Computed values

With r²SCAN, we obtain for tetragonal NaPoSeS (No. 119) (1 + 1 superlattice) a formation energy of -0.59 eV per atom. With HSE06, we obtain for monoclinic CoPdGe2 (No. 14) (2 + 2 superlattice) (remark: doubtful: it includes the strain energy of another functional's geometry) a formation energy of -0.27 eV per atom. Calculations on orthorhombic Mn4Fe2Pb3Ge3 (No. 47) (1 + 1 superlattice) with PET-OMat-S (machine-learned potential) yield a formation energy of 0.14 eV per atom. With SevenNet-l3i5 (machine-learned potential), we obtain for Fe4Co2MnNi (Pmmm) (1 + 1 superlattice) (remark: doubtful: it relaxed to a cell whose proportions differ from the given one's by over 8%) a formation energy of -0.06 eV per atom. With HSE06, we obtain for BaCu2O2 (I41/amd) a formation energy of -1.46 eV per atom. With OFR2, we obtain for VMoWSi3C6 (P3m1) (1 + 1 superlattice) (remark: doubtful: it includes the strain energy of another functional's geometry) a formation energy of 0.13 eV per atom. With PBEsol, we obtain for orthorhombic HfScNb2 (No. 35) a formation energy of 0.12 eV per atom. Calculations on ScNiZn (Imma) with MACE-MPA-0 (machine-learned potential) yield a formation energy of -0.41 eV per atom. Calculations on tetragonal LaAg2Pb2 (No. 139) with PET-OMat-S (machine-learned potential) yield a formation energy of -0.22 eV per atom. Calculations on tetragonal InAlPSb (No. 115) with r²SCAN yield a formation energy of -0.32 eV per atom. With PBEsol, we obtain for cubic MnCo2Sn (No. 225) a formation energy of -0.11 eV per atom. Measurements on MnCo2Sn (Fm-3m) find a formation enthalpy of -62.41 kJ/mol (powder, 298 K, high-temperature direct synthesis calorimetry). Calculations on hexagonal HfZrCS (No. 187) with N12 yield a formation energy of -1.39 eV per atom. With RPA@r2SCAN, we obtain for tetragonal Nb2MoCu (No. 123) a formation energy of 0.02 eV per atom. Calculations on rhombohedral Bi4TeSeS (No. 160) (1 + 1 superlattice) with r2SCAN+D3(BJ) yield a formation energy of -0.29 eV per atom. Calculations on tetragonal Co4Mn2GaSi (No. 129) (2 + 2 superlattice) with PBEsol yield a formation energy of -0.38 eV per atom. With rVV10, we obtain for tetragonal Mn2AlIn (No. 123) a formation energy of 0.09 eV per atom. With HSE06, we obtain for trigonal Fe4InGa (No. 164) (2 + 2 superlattice) (remark: doubtful: it includes the strain energy of another functional's geometry) a formation energy of 0.06 eV per atom. Calculations on cubic TaMoMnGe (No. 216) with RPA@PBEsol (remark: doubtful: it includes the strain energy of another functional's geometry) yield a formation energy of -0.06 eV per atom. With PBEsol, we obtain for tetragonal Sc2Ir4SnGe (No. 129) (2 + 2 superlattice) a formation energy of -0.69 eV per atom. With vdW-DF-cx, we obtain for orthorhombic YCu2Ni2In (No. 44) (1 + 1 superlattice) (remark: doubtful: it includes the strain energy of another functional's geometry) a formation energy of -0.35 eV per atom. Calculations on TaRu2In (Fm-3m) with PBEsol yield a formation energy of -0.32 eV per atom. With PBEsol, we obtain for PtCoO2 (R-3m) a formation energy of -0.94 eV per atom. Calculations on a freestanding sheet of SiP with r²SCAN (remark: doubtful: it includes the strain energy of another functional's geometry) yield a formation energy of -0.17 eV per atom. Calculations on monoclinic Cu2AlInBr8 (No. 5) (1 + 1 superlattice) with PET-OMAD-S (machine-learned potential) yield a formation energy of -0.84 eV per atom.